{"formula": "TaIr3Al2 intermetallic", "sg": "#123", "case": "(0 0 1) surface plane", "xc": "RPA, on RPBE's structures", "RPA adsorption energy of CO [eV]": -1.28}
{"formula": "NdCrO3 (neodymium chromium oxide)", "sg": "#62", "xc": "r2SCAN", "density [g/cm3]": 7.05, "ΔE vs. competing phases [meV atom⁻¹]": -115, "measured": "density 7.088 g/cm³ (perovskite, from unit-cell volume)"}
{"formula": "In4SeS5", "sg": "#156", "xc": "HSE06", "computed VBM–CBM gap [eV]": 1.25}
{"formula": "(20-21)-oriented Zr8O2N surface", "sg": "#164", "xc": "r2SCAN", "E_surf [J/m2]": 1.50}
{"formula": "Lu15YO16Se8", "sg": "Cm", "xc": "r2SCANh", "computed electronic band gap E_g with SOC included [eV]": 2.94, "density [g/cm3]": 9.19, "ΔE vs. competing phases [meV atom⁻¹]": 4}
{"formula": "CaIrO3 (calcium iridium oxide)", "sg": "#62", "xc": "r2SCAN", "particle elongation (Gibbs–Wulff construction)": 1.04, "particle flatness (Wulff model)": 1.07, "fractional area of the dominant set of symmetry-equivalent faces on the Wulff polyhedron [%]": 29, "average surface energy γ_avg of the Wulff particle [J/m2]": 1.431, "formation energy of a 5-nanometer particle [eV atom⁻¹]": -1.731, "ECS sphericity": 0.94}
{"formula": "WGe (tungsten germanide)", "sg": "#198", "xc": "r2SCAN", "formation energy [eV atom⁻¹]": 0.17}
{"formula": "Sr6La2Al5Ta3O24", "sg": "R-3m", "case": "(11-20) surface", "xc": "r2SCAN", "χ (semilocal DFT) [eV]": 2.49, "E_vac − E_VBM (semilocal DFT) [eV]": 6.58}
{"formula": "tetragonal SrTiO3", "sg": "#140", "xc": "HSE06", "mean atomic volume [Å^3/atom]": 11.8, "measured": "volume 11.84 Å³/atom (diffraction)"}
{"formula": "Te2O5", "sg": "P21", "case": "P on Te's site", "xc": "r2SCAN, against HSE06's band edges", "donor depth below E_c [eV]": 1.44, "acceptor level above the VBM [eV]": 1.73, "depth ΔE of the deepest defect level from the closer of E_c and E_v [eV]": 1.44, "defect luminescence band maximum [eV]": 0.53, "classical capture barrier height in the configuration coordinate diagram [eV]": 0.05}
{"formula": "ZrGe2", "sg": "Cmcm", "case": "interstitial Se", "xc": "r2SCAN", "remark": "sensitive to the k-mesh, with the framework broken", "binding energy of a single interstitial Se atom [eV]": -4.52}
{"formula": "Ag2GaAlTe4 (silver gallium aluminum telluride)", "sg": "#82", "xc": "r2SCAN", "magnetic moment [μB/atom]": 0.00}